compound, space group, case, theory, remark, result, experiment
T′-Nd2CuO4, I4/mmm, "(100) surface, 3.9 Å film", DFT-PBE, "doubtful: differences from other cells or methods may come from unequal k-meshes, smearings or other settings", largest atomic spin magnetic moment 2.681 μ_B, -
AsO8PV2, No. 38, -, DFT-PBE, -, "largest atomic spin magnetic moment 1.806 μ_B; energy of mixing ΔE_mix (reference states: PVO4 and AsVO4, both in space group Cmcm) 6.884 meV/atom", -
ordered EuSe0.75S0.25, No. 221, -, DFT-PBEsol, -, "largest atomic spin magnetic moment 6.561 μ_B; energy of mixing ΔE_mix (reference states: EuS and EuSe, both in space group Fm-3m) 13.52 meV/atom", -
rutile CrO2(001) surface, No. 136, 7.3 Å slab, DFT-PBE, doubtful, largest atomic spin magnetic moment 2.712 μ_B, -
ClINiO8, No. 146, -, DFT-r2SCAN, -, largest atomic spin magnetic moment 1.662 μ_B, -
vanadium tin oxide VSnO4, No. 109, -, PW91, -, largest atomic spin magnetic moment 0.997 μ_B, -
Cl2NiO2Sn, No. 25, "two-dimensional structure, 1L", DFT (LDA), -, largest atomic spin magnetic moment 1.476 μ_B, -
huebnerite MnO4W, -, -, DFT-r2SCAN, -, largest atomic spin magnetic moment 4.424 μ_B, "ordered moment = 4.6 μB (for Mn, at a low temperature, by neutron powder diffraction, on a polycrystal)"
zinc chromium sulfide ZnCr2S4, No. 141, -, DFT-PBE, -, largest atomic spin magnetic moment 2.687 μ_B, -
CdCl2-type Cl2Ni, No. 166, -, rev-vdW-DF2, -, largest atomic spin magnetic moment 1.422 μ_B, ordered moment = 2.11 μB (for Ni)
barium hydride BaH2, No. 62, "scandium atom occupying a barium lattice site, 1 of 8 replaced", DFT-r2SCAN, -, largest atomic spin magnetic moment 0.043 μ_B, -
lithium chromium oxide Li3CrO4, No. 31, -, PBE+U, -, largest atomic spin magnetic moment 1.067 μ_B, -
GdH3O3, P63/m, -, DFT-PBE, -, largest atomic spin magnetic moment 6.792 μ_B, -
strontium manganese oxide Sr2MnO4, No. 139, "(001) face, 18.8 Å slab", DFT-PBE, not the ground state, largest atomic spin magnetic moment 2.635 μ_B, -
ZnVF5, C2/c, -, LDA+U, -, largest atomic spin magnetic moment 1.858 μ_B, -
Li2CuO2, Immm, -, PBEsol+D3(BJ), -, largest atomic spin magnetic moment 0.547 μ_B, "ordered moment = 0.96 μB (for Cu, with the whole moment ascribed to copper, at 1.5 K, by neutron diffraction, on a powder)"